DFT results

* spinel MgRh2O4 (space group Fd-3m): HSE atomic volume 11.0 Å3/atom; vs lab value: volume 11.08 Å³/atom (diffraction)
* Ba2NbVO6 (space group I4/mmm): r²SCAN density ρ 6.46 g cm⁻³, energy relative to competing phases 3 meV per atom, atomization energy per atom 6.33 eV atom⁻¹, DOS at the Fermi level 0.19 per eV per atom